HgGaTeI, 2D sheet
functional: HSE03
calculated widest gap near the Fermi level: 2.195 eV
calculated gap between filled and empty levels: 2.195 eV

lithium niobate-type zinc metagermanate, Hf on the Zn site (Hf_Zn), 1 in 8
functional: hybrid DFT (HSE06)
calculated widest gap near the Fermi level: 3.266 eV
calculated gap between filled and empty levels: 3.266 eV

Lu2ScAlO6 (C2/m, no. 12)
functional: HSE03
calculated widest gap near the Fermi level: 5.289 eV
calculated gap between filled and empty levels: 5.289 eV

Ca7Mg2N6 (C2/m, no. 12), S on the N site (S_N) (5-fold site), 1 in 12
functional: HISS
calculated widest gap near the Fermi level: 1.459 eV
calculated gap between filled and empty levels: 0.940 eV
net spin moment of the cell: 1 μB
largest spin moment on one atom: 0.045 μB

1T-tin diselenide, Au on the Sn site (Au_Sn), 1 in 9
functional: hybrid DFT (HSE06)
remark: doubtful: the cells may differ in a second way, such as a distortion that only some of them made, so their differences needn't come from the stated change
calculated widest gap near the Fermi level: 1.100 eV
calculated gap between filled and empty levels: 0.000 eV
expt.: undoped SnSe2 (1T layered hexagonal (trigonal), P-3m1): band gap 1.0 eV (optical absorption)

ordered Mg0.4Cd0.6Te (Cm, no. 8)
functional: GW (G₀W₀@PBEsol)
calculated widest gap near the Fermi level: 1.916 eV
calculated gap between filled and empty levels: 1.916 eV
expt.: Mg0.4Cd0.6Te (alloy, F-43m): band gap 2.35 eV (film, 5 K)

CaGa4O7 (C2/c, no. 15), In on the Ga site (In_Ga) (site 2 of 2), 1 in 8
functional: hybrid DFT (HSE06)
calculated widest gap near the Fermi level: 4.174 eV
calculated gap between filled and empty levels: 4.174 eV

β-yttrium disilicate, Ge on the O site (Ge_O) (site 3 of 3), 4.76% Ge
functional: TASK
calculated widest gap near the Fermi level: 2.296 eV
calculated gap between filled and empty levels: 2.296 eV

Cd2Hg5Te7 (I-4m2)
functional: HISS
calculated widest gap near the Fermi level: 0.641 eV
calculated gap between filled and empty levels: 0.641 eV

LuScCu2O2Se2 (P4mm), Ca substituting for Lu, 1 in 4
functional: DFT-PBEsol
calculated widest gap near the Fermi level: 1.163 eV
calculated gap between filled and empty levels: 0.000 eV

Fr2NaFeCl6 (Fm-3m, no. 225), neutral O at an interstitial site (O_i), 30-atom cell
functional: B3LYP
calculated widest gap near the Fermi level: 2.865 eV
calculated gap between filled and empty levels: 2.865 eV
net spin moment of the cell: 17 μB
largest spin moment on one atom: 4.114 μB

Cs2PdH4 (P4_2/mnm, no. 136), neutral Pd vacancy (V_Pd), 28-atom cell
functional: DFT (r2SCAN)
calculated widest gap near the Fermi level: 2.345 eV
calculated gap between filled and empty levels: 2.345 eV

rhombohedral bismuth ferrite (R3c, no. 161)
functional: hybrid DFT (HSE06)
calculated widest gap near the Fermi level: 3.437 eV
calculated gap between filled and empty levels: 3.437 eV
largest spin moment on one atom: 4.065 μB
expt.: ordered moment 3.75 μB (R3c, for Fe)

Cs2Cu2ZrTe4 (C222, no. 21), Sc on the Zr site (Sc_Zr), 1 in 4
functional: hybrid DFT (HSE06)
calculated widest gap near the Fermi level: 1.946 eV
calculated gap between filled and empty levels: 0.000 eV

Mg3V2O8 (Cmce), Ti substituting for V, 1 in 4
functional: hybrid DFT (HSE06)
calculated widest gap near the Fermi level: 3.617 eV
calculated gap between filled and empty levels: 0.092 eV
net spin moment of the cell: 1 μB
largest spin moment on one atom: 0.363 μB
expt.: undoped Mg3V2O8 (Cmce): optical gap 3.85 eV (fundamental absorption boundary, optical absorption)

Sr2CuO2At (R-3m, no. 166)
functional: DFT (LDA)
calculated widest gap near the Fermi level: 2.015 eV
calculated gap between filled and empty levels: 2.015 eV

SnPtS3Se (C2/m), neutral Pt-on-Sn antisite (next to 4 S and 2 Se), 48-atom cell
functional: optB88-vdW
calculated widest gap near the Fermi level: 0.745 eV
calculated gap between filled and empty levels: 0.745 eV

ordered Cd0.5Hg0.25Zn0.25S (P-4m2, no. 115)
functional: HSEsol
calculated widest gap near the Fermi level: 1.588 eV
calculated gap between filled and empty levels: 1.588 eV

Rb2NaAlH6 (Fm-3m, no. 225), neutral H self-interstitial (H_i), 40-atom cell
functional: DFT-PBEsol
calculated widest gap near the Fermi level: 1.595 eV
calculated gap between filled and empty levels: 0.000 eV

2H-molybdenum diselenide
functional: B3LYP
calculated widest gap near the Fermi level: 1.772 eV
calculated gap between filled and empty levels: 1.772 eV
expt.: band gap 1.1 eV (indirect)

Zn8SSe7 (P1), Cd substituting for Zn (site 3 of 6), 1 in 24
functional: hybrid DFT (HSE06)
calculated widest gap near the Fermi level: 2.388 eV
calculated gap between filled and empty levels: 2.388 eV

ordered AgAlSe1.5Te0.5 (C2, no. 5)
functional: B1WC
calculated widest gap near the Fermi level: 2.089 eV
calculated gap between filled and empty levels: 2.089 eV

Sr3V2O8 (R-3m), As substituting for V, 1 in 4
functional: hybrid DFT (HSE06)
calculated widest gap near the Fermi level: 5.493 eV
calculated gap between filled and empty levels: 5.493 eV
expt.: undoped Sr3V2O8 (rhombohedral, R-3m): optical gap 3.85 eV (fundamental absorption boundary, optical absorption)

MgGa2SnN4 (Pm, no. 6), As on the N site (As_N) (next to 3 Ga and 1 Mg), 1 in 16
functional: DFT (r2SCAN)
calculated widest gap near the Fermi level: 0.971 eV
calculated gap between filled and empty levels: 0.971 eV